Formula; Space group; Case; experimental value; Theory; Result
KSi2BO6; #1; -; -; DD-r2SCANH; Eg^dir − Eg (DD-r2SCANH) 0.00 eV
hafnium zirconium nitride (HfZrN3); #12; -; -; PBEsol, at 300 K with vibrations; atomic volume at room temperature with phonon contributions (PBEsol) 11.68 Å³/atom
Rh3Be4; R-3m; -; -; r²SCAN; cell volume per atom 10.4 Å³/atom
SrCu2Si2; I4/mmm; -; volume 17.64 Å³/atom (diffraction); GGA-PBE; cell volume per atom 17.6 Å³/atom
dicesium disulfide; #71; -; -; evGW0 from PBE; Eg^dir (evGW₀) 4.25 eV
LaVO3; Imma; -; -; r2SCAN+U; "Js 0.00 T; energetic preference for ferromagnetism over the lowest-lying alternative ordering -27 meV per magnetic atom"
half-Heusler LiMgP; #216; -; -; LAK; cell volume per atom 17.8 Å³/atom
tantalum ruthenium boride (Ta5RuB4); #83; -; -; GGA-PBE; cell volume per atom 12.3 Å³/atom
GeN; #164; -; -; HSE; calculated E_gap 1.73 eV
nickel oxide (Ni5O6); #123; -; -; r²SCAN; formation enthalpy -1.00 eV/atom
cobalt rhodium chloride (Co2RhCl6); #58; -; -; r2SCAN+rVV10; magnetic moment 0.00 μ_B/atom
nickel gold arsenide (NiAuAs2); #164; spin-unpolarized; -; r²SCAN; "theoretical density 9.89 g cm⁻³; cohesive energy Ec 3.54 eV/atom; N(EF) 0.38 per eV per atom"
titanium tantalum osmium silicide (Ti2TaOs3Si3); #46; -; -; GGA-PBE; formation enthalpy -0.69 eV/atom
FeCrO2(OH)2; #6; -; -; r2SCAN+U; "theoretical density 4.45 g cm⁻³; decomposition energy ΔEd (compound minus competing phases) 6 meV per atom"
calcite-type indium borate; -; -; bulk modulus 158 GPa (synchrotron powder XRD in a diamond anvil cell at room temperature); r2SCAN+rVV10; bulk elastic modulus 179 GPa
vacancy-ordered double perovskite Cs2SnCl6; Fm-3m; -; -; optB86b-vdW; magnetic moment 0.00 μ_B/atom
NaIn; Fd-3m; -; volume 24.63 Å³/atom (diffraction); GGA-PBE; cell volume per atom 26.0 Å³/atom
lithium silver iron fluoride (LiAgFeF6); #5; -; -; r2SCAN+U; cell volume per atom 12.9 Å³/atom
nickel palladium fluoride (Ni2PdF6); #136; -; -; HSE; calculated direct gap Eg^dir 3.94 eV
barium lead fluoride (Ba5Pb11F32); #6; -; -; PBE0; "calculated direct gap Eg^dir 6.80 eV; theoretical density 7.21 g cm⁻³; decomposition energy ΔEd (compound minus competing phases) 20 meV per atom"
intermetallic Mg12Ni2Pb3; #139; -; -; r²SCAN; cell volume per atom 21.5 Å³/atom
sodium yttrium zinc selenide (NaYZn2Se4); #166; -; -; r2SCAN+rVV10; cell volume per atom 24.1 Å³/atom
cesium vanadium fluoride (CsVF3); #166; -; -; r2SCAN+rVV10; "max. atomic moment 2.27 μ_B; Js 0.00 T; energetic preference for ferromagnetism over the lowest-lying alternative ordering -82 meV per magnetic atom"
FeCr2O7; P1; -; -; r2SCAN+U; "max. atomic moment 3.85 μ_B; Js 0.31 T; magnitude of the spin polarisation P at the Fermi energy 100 %; energetic preference for ferromagnetism over the lowest-lying alternative ordering 20 meV per magnetic atom"